First-principles data

1. SrLa2SnO6 (R-3): HSE06 calculated energy band gap 5.3 eV
2. In5NP2As2 (R3m), -1.6% biaxial strain in the (0001) plane: PBEsol mean atomic volume 24 Å³ per atom
3. Au2HgSiS4 (I-42m): HSE06 (remark: doubtful) hole effective mass (harmonic mean over directions) 0.295 m_0
4. Ti2GaP (Cmcm): r2SCAN ΔHf -0.9 eV atom⁻¹
5. CrFe2GaC (P4/mmm): r2SCAN calculated energy band gap 0.0 eV
6. NaCl-type stannous selenide, -1.2% uniaxial strain parallel to [110]: PET-OMAD-S (machine-learned potential) mean atomic volume 26 Å³ per atom [experimental value: unstrained SnSe (Fm-3m): volume 27.27 Å³/atom (diffraction)]
7. Cu4HfTe4 (I-42m): BEEF-vdW CBM effective mass 0.53 m_0
8. AlGa3TiO8 (Cm), at 10 GPa: HSE06 calculated energy band gap 4.5 eV
9. RbNaHgF6 (P312): LDA (remark: doubtful: a missing or small moment may come from starting with too little spin, or none) N(E) within ~0.2 eV of EF 1.197 states/eV per atom
10. Cs2Na3LiF6 (C2): PET-MAD-S 1.6 (machine-learned potential) ΔHf -2.9 eV atom⁻¹
11. cobalt digermanide (CoGe2) (Cmce), -1.5% (100) biaxial strain: PBEsol N(E) within ~0.4 eV of EF 0.418 states/eV per atom, elastic strain energy 5.788 meV per atom, average of the two in-plane principal stresses (tension taken as positive) -4.552 GPa
12. SnO2 (C2/m): r2SCAN mass density 5.956 g cm⁻³, mean NN distance 2.041 Å, lattice parameter along the a axis 5.925 Å, b 8.845 Å, lattice constant c 5.579 Å, interaxial angle β in the conventional cell 120.4 deg [experimental value: SnO2 (cassiterite, P42/mnm): density 7 g/cm³ (synthetic)]
13. HfNi2Si2 (I4/mmm), P = 10 GPa: r2SCAN lattice parameter along the a axis 3.655 Å, lattice constant c 9.520 Å, mass density 9.191 g cm⁻³, mean NN distance 2.336 Å
14. chalcopyrite silver selenogallate, +2.4% strain along the [110] axis, no transverse cell relaxation: r2SCAN (remark: without LO-TO splitting) highest-frequency Γ mode without LO–TO splitting 234 cm-1 [experimental value: unstrained AgGaSe2 (I-42d): highest zone-centre phonon 252.1 cm⁻¹ (polarised infrared spectroscopy)]
15. CaBi2 (Cmcm): AM05 calculated energy band gap 0.0 eV [experimental value: band gap 0 eV (a metal, no gap)]
16. Pd2GeSi (Pmc2_1): r2SCAN+rVV10 N(E) within ~0.2 eV of EF 0.227 states/eV per atom
17. Hf6CuAg5 (Cmm2): N12 mean atomic volume 19 Å³ per atom
18. Pb2HgS2Se (P-3m1): PET-OMAD-S (machine-learned potential) (remark: doubtful: the cell is unstable against strain in DFT) stiffness matrix element C11 53.74 GPa, stiffness matrix element C12 74.66 GPa, stiffness matrix element C13 46.22 GPa, stiffness matrix element C33 85.46 GPa, stiffness matrix element C44 -13.11 GPa
19. RbScTe2 (R-3m): HLE17 hole effective mass (harmonic mean over directions) 0.393 m_0
20. silicon(IV) sulfide (SiS2) (Fdd2): r2SCAN total (electronic + ionic) dielectric constant 6
21. HfOsCoGa (F-43m): PET-OMat-S (machine-learned potential) (remark: without LO-TO splitting) highest-frequency Γ mode without LO–TO splitting 193 cm-1
22. PbZrO3 (R-3c), on the lattice of BaZrO3: HSE06 (remark: doubtful: two programs disagree under PBEsol) calculated energy band gap 3.8 eV
23. Ag3SbS2Te2 (C2): TPSSh calculated energy band gap 0.6 eV
24. MgCdZn4Se2Te4 (C222), shear strain of +1.2% between the [100] and [010] directions: DD-RSH-CAM calculated minimum direct band gap 2.402 eV